* bcc SF6 (space group Im-3m), at 4 GPa: HSE06+D3 (remark: doubtful: the pseudopotential, basis or grid may have caused an error) V/N 12 Å³/atom [experiment: SF6 (C2/m) at ambient pressure: volume = 12.64 Å³/atom (diffraction)]
* tetragonal Ca2IrZnC (space group P4/mmm), at 5 GPa: PBEsol V/N 18 Å³/atom